Benchmark for Rb2USi4O12 (P-1)

Volume
- calculated, r2SCAN+rVV10: 15.2 Å³/atom
- calculated, r²SCAN: 15.72 Å³/atom
- measured: 15.75 Å³/atom (293 K, diffraction)